A P-for-vanadium substitution (P_V) in Y₂VO₅ (C2/c) (1/4 substitution) was studied in PBEsol, where its M_tot per cell equals 4 μ_B and its largest atomic spin magnetic moment equals 0.948 μ_B.
Within HSE06, LuFeO₃ orthoferrite is found to have a calculated energy gap of 2.2 eV. As measured, LuFeO3 (Pnma) has an optical gap of 2.06 eV (orthorhombic perovskite, powder, direct-transition Tauc fit, UV-vis absorbance).
Within HSE06, neutral Sn on the Mn site (Sn_Mn) in Mn₂Pd₄InSn (R-3m) (32-atom supercell, referenced to the pure elements) (remark: doubtful: it includes the strain energy of another functional's geometry) is found to have an E_form of 1.1 eV.
Within BEEF-vdW, a (100) film of CrCo₅ (film thickness ~7 Å, {110}-oriented with respect to the parent cubic axes, Rh in place of the outermost Co) (remark: doubtful) is found to have an electronic DOS in a window of about ±0.2 eV centered on the Fermi energy of 1.316 states/eV per atom, a spin polarisation of the electronic states near the Fermi level of -40.30 % and a largest atomic spin magnetic moment of 1.471 μ_B.
A Co-for-Zn substitution (Co_Zn) in Ti₂ZnN MAX phase (1/8 substitution) was studied in PBEsol, where its electronic DOS in a window of about ±0.4 eV centered on the Fermi energy equals 0.630 states/eV per atom, its spin polarisation of the electronic states near the Fermi level equals -3.64 %, its M_tot per cell equals 0.630 μ_B and its largest atomic spin magnetic moment equals 0.925 μ_B.
Within AM05, neutral B on the P site (B_P) in LaCo₂BP (I4mm) (25-atom supercell, referenced to the pure elements) (remark: doubtful: it includes the strain energy of another functional's geometry) is found to have an E_form of 1.8 eV.
Within PBEsol, Bi substituting for Zn in Zn4SnGeO8 (I-4m2) (1 in 8) is found to have an a of 6.061 angstrom, a cell length c of 9.025 angstrom, an average distance from the dopant site to its 6 nearest neighbors of 2.316 angstrom and a ΔV_atom/V_atom of 7.659 %.
A neutral vacancy on the Zn sublattice (V_Zn) (4-fold site) in Ba₂MgZn₃Al₄ (P-4m2) (30-atom simulation cell) was studied in HSE06, where its electronic DOS in a window of about ±0.4 eV centered on the Fermi energy equals 0.430 states/eV per atom.
Within HSE06, a neutral vacancy on the H sublattice (V_H) in fluorite-type PuH₂ (supercell size: 24 atoms, chemical potential limit: H-rich) (remark: not the ground state; doubtful: it includes the strain energy of another functional's geometry) is found to have an E_form of 1.1 eV.
the Y₃Cu₂(1 0 0) surface (Cmmm) (slab thickness = 4.4 Å) was studied in optB88-vdW, where its electronic DOS in a window of about ±0.2 eV centered on the Fermi energy equals 1.417 states/eV per atom.
Within PBEsol, the TaCo₃(0001) surface (P6₃/mmc) (slab thickness = 4.1 Å) is found to have a magnetic moment per atom of 0.7 Bohr magnetons per atom.
InAl₂P₂As (Cm) was studied in PBEsol, where its polycrystalline P-wave velocity equals 5.843 km s⁻¹, its polycrystalline shear wave velocity equals 3.230 km s⁻¹ and its Θ_D (elastic) equals 378.2 K.
Within vdW-DF-cx, cubic KTaO₃ is found to have a Hill-averaged shear modulus G_H of 129.3 GPa, an E_VRH of 319.4 GPa, a single-crystal elastic constant C11 of 451.4 GPa, a single-crystal elastic constant C12 of 75.79 GPa, a single-crystal elastic constant C44 of 100.3 GPa and a Poisson's ratio from the Hill-averaged bulk and shear moduli of 0.235. As measured, KTaO3 (Pm-3m) has a shear modulus of 124 GPa, a Young's modulus of 316 GPa, a C11 of 393.6 GPa, a C12 of 102.7 GPa (cubic perovskite, single crystal, Brillouin scattering), a C44 of 109 GPa (cubic, single crystal, 298 K) and a Poisson's ratio of 0.27.
Within MS1, the (100) surface of HfCrN (P4/nmm) (9.3 Å film) (remark: doubtful) is found to have an electronic DOS in a window of about ±0.2 eV centered on the Fermi energy of 0.346 states/eV per atom, a spin polarisation of the electronic states near the Fermi level of 13.75 % and a largest atomic spin magnetic moment of 2.504 μ_B.
SrRh₂As₂ (P2₁/c) was studied in r2SCAN-L, where its electronic DOS in a window of about ±0.4 eV centered on the Fermi energy equals 0.430 states/eV per atom.
Within r2SCAN+rVV10, a neutral Ni vacancy in Ba2NiO4 (I4/mmm) (35-atom cell, from the pure elements) is found to have an E_form of 4.5 eV.
Within MS-B86bl, a Cl-for-S substitution (Cl_S) (site 5 of 8) in CdHg₂Zn₅S₈ (P3m1) (1/24 substitution) (remark: doubtful: it includes the strain energy of another functional's geometry) is found to have a substitution energy of 1.0 eV.
Within PET-OMat-S (machine-learned potential), a neutral Ni-on-Au antisite in Mg2NiAu4 (I4/mmm) (28-atom cell, from the pure elements) is found to have an E_form of 0.8 eV.
Neutral Sn on the Ca site (Sn_Ca) (5-fold site) in Ca₂SnS₄ (Ama2) (28-atom supercell, referenced to the pure elements) was studied in optB88-vdW (remark: doubtful: it includes the strain energy of another functional's geometry), where its E_form equals 3.7 eV.
Within PBEsol, a neutral Ta vacancy in Ti4TaC4 (I4/m) (36-atom cell, from the pure elements) is found to have an E_form of 5.0 eV.
A sheet of HfSn3S5Se3 (Pm) (1 layer) was studied in rVV10, where its electron affinity (EA) equals 6.0 eV.
Na2LiRhH6 (Fm-3m) was studied in HSE06, where its polycrystalline P-wave velocity equals 5.520 km s⁻¹, its polycrystalline shear wave velocity equals 3.424 km s⁻¹ and its Θ_D (elastic) equals 533.3 K.
A sheet of Ti3Se2 (I4/mmm) (2 layers) was studied in LDA, where its electronic DOS in a window of about ±0.2 eV centered on the Fermi energy equals 0.486 states/eV per atom.
the Mg₃La(0001) surface (P6₃/mmc) (slab thickness = 7.9 Å) was studied in sX-LDA (remark: doubtful: it includes the strain energy of another functional's geometry), where its γ_surf equals 0.8 J/m2.